Calculated properties

## NiAgCu4Al2 (space group R3m), +1.6% uniaxial strain along [11-20]
DFT-PBEsol results
D(E) averaged from about 0.2 eV below to about 0.2 eV above EF: 0.310 states/eV per atom
total energy per atom referenced to zero strain: 0.514 meV per atom
uniaxial stress σ (positive in tension): 1.277 GPa

## Co (space group Fm-3m), +2.4% biaxial strain in the (001) plane, other dimensions held
DFT-PBE results
D(E) averaged from about 0.2 eV below to about 0.2 eV above EF: 1.232 states/eV per atom
average Fermi velocity: 3.598 10⁵ m/s
spin polarization P close to the Fermi level: -74.28 %
largest local spin magnetic moment μ_spin: 1.761 μ_B
total energy per atom referenced to zero strain: 16.97 meV per atom
mean in-plane stress (negative in compression): 9.981 GPa
experimental value: Co (cubic close-packed (fcc), nanocrystalline, Fm-3m): ordered moment 1.8 μB (film, 21.6 nm, for Co, 300 K, SQUID magnetometry)

## copper dialuminide (space group I4/mmm, tetragonal), (001) biaxial strain, ε∥ = +2.4%, ε⊥ = 0
AM05 results
D(E) averaged from about 0.2 eV below to about 0.2 eV above EF: 0.368 states/eV per atom
average Fermi velocity: 11.20 10⁵ m/s

## SnGe (space group Pmma, orthorhombic), under an applied pressure of 6 GPa
PW91 results
remark: doubtful
D(E) averaged from about 0.2 eV below to about 0.2 eV above EF: 0.063 states/eV per atom

## magnesium tin nitride (space group P-6m2, hexagonal)
WC results
remark: doubtful
D(E) averaged from about 0.2 eV below to about 0.2 eV above EF: 0.054 states/eV per atom

## CoNi3Si4 (space group Pm), +1% biaxial strain in the (100) plane
DFT-PBEsol results
D(E) averaged from about 0.2 eV below to about 0.2 eV above EF: 0.269 states/eV per atom
total energy per atom referenced to zero strain: 1.712 meV per atom
mean in-plane stress (negative in compression): 2.306 GPa

## A15 Mo3Ga (space group Pm-3n, cubic)
DFT (LDA) results
D(E) averaged from about 0.2 eV below to about 0.2 eV above EF: 0.450 states/eV per atom

## PbSiSe3 (space group R3m, rhombohedral), biaxial ε∥ = -1.6%, (0001) plane
DFT (LDA) results
D(E) averaged from about 0.2 eV below to about 0.2 eV above EF: 0.194 states/eV per atom

## rock-salt yttrium antimonide (space group Fm-3m, cubic)
AM05 results
D(E) averaged from about 0.2 eV below to about 0.2 eV above EF: 0.147 states/eV per atom

## MgEu (space group Pm-3m), -2% uniaxial strain along [001]
DFT-r2SCAN results
remark: doubtful
D(E) averaged from about 0.2 eV below to about 0.2 eV above EF: 1.512 states/eV per atom
spin polarization P close to the Fermi level: 52.08 %

## TiCr3O6 (space group R3, rhombohedral), strained +4.5% in shear between [1-100] and [0001]
DFT-PBE results
D(E) averaged from about 0.2 eV below to about 0.2 eV above EF: 0.390 states/eV per atom
spin polarization P close to the Fermi level: -93.84 %
largest local spin magnetic moment μ_spin: 2.347 μ_B
total energy per atom referenced to zero strain: 6.293 meV per atom
shearing stress (τ): 4.694 GPa

## Pb2HfRuO6 (space group C2/m, monoclinic)
PW91 results
D(E) averaged from about 0.2 eV below to about 0.2 eV above EF: 0.323 states/eV per atom
spin polarization P close to the Fermi level: -90.95 %
largest local spin magnetic moment μ_spin: 1.366 μ_B